r2SCAN run on SrMnSbF (P4/nmm) finished: volume = 22.1 Å3/atom
r2SCAN run on (130) Mn3SiC surface (Cmcm) finished: work function Φ = 4.50 eV
HSE06 run on scheelite-type BaWO4 (I41/a) finished: static k value = 9.1 [lab value: static permittivity = 8.2 (ceramic, microwave frequency, sintered)]
r2SCAN run on HfTi2N3 (Immm) finished: calculated band-gap energy = 0.00 eV
r2SCAN run on BaCO3 (R3m), (01-15) surface finished: specific surface energy = 0.54 J m-2
r2SCAN+rVV10 run on Ni4Nb2O9 (Pbcn), point defect v_O^{×}, O-rich conditions finished: formation energy E_f = 4.71 eV
r2SCAN run on Li2Au4In3 (C2/m) finished: volume = 18.5 Å3/atom
r2SCAN+rVV10 run on Mg2HgS3 (Fdd2) finished: equilibrium morphology flatness = 1.07
r2SCAN+U run on ScVO4 (scandium orthovanadate) (P2/c), (010) surface plane, on: anion finished: H adsorption energy at an anion site = -0.72 eV
r2SCANh run on Mg7Hg8SnO16 (C2/m) finished: calculated band-gap energy = 0.91 eV
r2SCAN+rVV10 run on TaFe2B2 (I4/mmm) finished: elongation of the Wulff shape = 1.04, equilibrium morphology flatness = 1, proportion of the equilibrium particle surface occupied by the dominant facet type = 48 %, Wulff-averaged surface energy = 3.259 J m-2, 5 nm particle formation energy = -0.207 eV atom⁻¹, sphericity of the equilibrium crystal shape = 0.95
r2SCAN run on Mn3CoSi4 (R3), interstitial S (remark: with one Si atom pushed out of its site) finished: effective volume of one added sulfur atom = 21.2 Å³
r2SCAN+rVV10 run on Ag2MgGeS4 (I-4) finished: magnetization M = 0.00 μB/atom
r2SCAN run on PtBe8Ge7As16 (I-4) finished: magnetization M = 0.00 μB/atom
r2SCAN run on Cu2MgSnSe4 (copper magnesium tin selenide) (I-4) finished: magnetization M = 0.00 μB/atom
r2SCAN run on Ca4SiP4 (P-43n) finished: magnetization M = 0.00 μB/atom
r2SCAN run on MgTi4N2 (Cmcm) (remark: the magnetic order is undecided) finished: largest atom-resolved magnetic moment = 0.25 Bohr magnetons, μ_0M_s = 0.00 T, magnitude of the spin polarisation P at the Fermi energy = 0.00 %, energy of the lowest non-ferromagnetic order relative to the ferromagnetic state = -4 meV per magnetic atom
r2SCAN run on Ba3CoNb2O9 (P-3m1) finished: elongation of the Wulff shape = 1, equilibrium morphology flatness = 1.11, proportion of the equilibrium particle surface occupied by the dominant facet type = 39 %, Wulff-averaged surface energy = 0.993 J m-2, 5 nm particle formation energy = -2.851 eV atom⁻¹, sphericity of the equilibrium crystal shape = 0.96
r2SCAN+rVV10 run on CrSiTe3 (chromium silicon tritelluride) (R-3) finished: exfoliation energy (E_exf) = 17.75 meV/Å²
r2SCAN+U+rVV10 run on Ni7GeO16 (P-3m1) finished: magnetization M = 0.00 μB/atom
r2SCAN+U run on Ba2YV3O11 (P21/c) finished: elastic shear modulus = 28 GPa, Young's modulus of elasticity = 74 GPa
HSE06 run on monoclinic nickel tungsten oxide finished: calculated Eg (direct) = 4.06 eV, calculated Eg^SOC = 3.93 eV [lab value: band gap = 2.97 eV (wolframite); NiWO4 (P2/c): smallest direct gap = 3.0 eV (nanostructure, UV-Vis-NIR absorbance)]
r2SCAN+rVV10 run on BaPb2Br6 (P-31m) finished: volume = 38.8 Å3/atom
r2SCANh run on Ga3SiCN3 (Pm) finished: calculated Eg (direct) = 3.80 eV, calculated Eg^SOC = 3.80 eV, density = 5.52 g/cc, formation energy ΔEcp relative to the most competing phases = 47 meV atom⁻¹
r2SCAN run on ordered GeSe0.8S0.2 (C2/m), point defect v_S^{×}, S-rich conditions finished: formation energy E_f = 2.37 eV
r2SCAN run on (201) La2Cu2In surface (P4/mbm) finished: work function Φ = 3.20 eV
r2SCAN run on Zr26SnO54 (R-3m) finished: volume = 11.1 Å3/atom
r2SCAN run on RuBe3Cd4Sn8P16 (I-4) finished: magnetization M = 0.00 μB/atom
HSE06 run on Ga4SnSb2Se (I-4) finished: calculated Eg (direct) = 0.42 eV, calculated Eg^SOC = 0.22 eV, density = 5.33 g/cc, formation energy ΔEcp relative to the most competing phases = 56 meV atom⁻¹
HSE06 run on TiSnO4 (P21212) finished: formation energy per atom = -2.39 eV atom⁻¹
r2SCAN+rVV10 run on MgHg2Te3 (Cc) (remark: no self-trapped carrier was found) finished: EST (hole) = 0.00 eV
r2SCAN run on Zr2Pd2Au (Cmcm), point defect v_Pd^{×}, Pd-rich conditions finished: formation energy E_f = 2.23 eV